Calculated properties

GeO, sheet, on the lattice of NiO / DFT (PBEsol) / calculated band gap: 1.6 eV
ordered GaSb0.75As0.25 (P3m1, trigonal) / SCAN (remark: doubtful: it includes the strain energy of another functional's geometry) / formation energy per atom: -0.2 eV atom⁻¹
ordered W0.5Mo0.5Se3 (P2_1, monoclinic) / DFT (PBEsol) / density ρ: 6.326 g/cm3 / average nearest-neighbor distance ⟨dNN⟩: 2.388 Å / lattice parameter along the a axis: 4.854 Å / length of lattice vector b: 9.027 Å / c-axis length: 9.038 Å / β angle of the conventional unit cell: 92.44 °
Ga3PAs2 (Cm, monoclinic), -2.4% [001] uniaxial strain / SevenNet-l3i5 (machine-learned potential) / strain energy: 3.068 meV atom⁻¹ / σ (uniaxial, tension positive): -1.771 GPa
rhombohedral graphite (carbon) (R-3m, rhombohedral), +0.75% isotropic strain within the (0001) plane / GFN1-xTB (tight binding) / average volume per atom: 9 Å³/atom [observed: unstrained C (R-3m): volume = 8.74 Å³/atom (diffraction)]
InVP2I2 (P-6m2, hexagonal) / PBE+D3(BJ) / formation energy per atom: -0.3 eV atom⁻¹
Be3Zn3SSe5 (P3m1, trigonal) / LAK / reciprocal of the direction-averaged inverse hole effective mass: 0.495 m₀
CsCu2Br3 (Cmcm, orthorhombic) / SevenNet-0+D3(BJ) (machine-learned potential) (remark: doubtful: it relaxed to a cell whose proportions differ from the given one's by over 8%) / average volume per atom: 28 Å³/atom [observed: volume = 29.52 Å³/atom (diffraction)]
ScCoO3 (P4mm, tetragonal), under an applied pressure of 3 GPa / PET-OMat-S (machine-learned potential) / average volume per atom: 12 Å³/atom
ZnSiO3 (zinc metasilicate) (Cm, monoclinic), +2% isotropic strain within the (001) plane / DFT (PBEsol) / strain energy: 6.507 meV atom⁻¹ / average in-plane stress (tensile positive): 5.378 GPa
MgSnO2 (P21/m), at 9 GPa / PBE+D3(BJ) / average volume per atom: 14 Å³/atom
Ta2Nb2VN5 (Imm2), at 2 GPa / DFT (PBEsol) / lattice parameter along the a axis: 3.043 Å / length of lattice vector b: 4.299 Å / c-axis length: 15.46 Å / density ρ: 10.98 g/cm3 / average nearest-neighbor distance ⟨dNN⟩: 2.119 Å / shortest V nearest-neighbour distance: 2.013 Å
K2CrAuF8 (Immm, orthorhombic) / DFT (r2SCAN) / net spin moment: 0.2 μB/atom
Ag3Cu3Sn2 (Pmm2, orthorhombic), +1.5% isotropic strain within the (001) plane / DFT (PBEsol) (remark: doubtful) / strain energy: 2.081 meV atom⁻¹
NiAl7 (P-6m2, hexagonal) / DFT (PBEsol) / average volume per atom: 15 Å³/atom
YNbO4 (yttrium niobate) (P-4m2, tetragonal) / revPBE / reciprocal of the direction-averaged inverse hole effective mass: 1.513 m₀